crystal, symmetry, case, functional, remark, highest zone-center phonon [cm⁻¹], experimental value
zinc-blende InSb, "F-43m, #216", "+3.6% [110] uniaxial strain, lateral dimensions fixed", DFT (PBEsol), without LO-TO splitting, 169, "unstrained InSb (F-43m): highest zone-centre phonon 179.5 cm⁻¹ (300 K, THz-TDS and far-FTIR reflectivity)"
GaFeGe, "F-43m, #216", -, vdW-DF3-opt2, without LO-TO splitting, 213, -
GaMo6Si, "Pm-3, #200", -, HSE06 hybrid DFT, without LO-TO splitting, 328, -
Cs3SeO4F, "P-43m, #215", constrained to the Cs3TeO4F lattice, SevenNet-0 (machine-learned potential), without LO-TO splitting, 772, -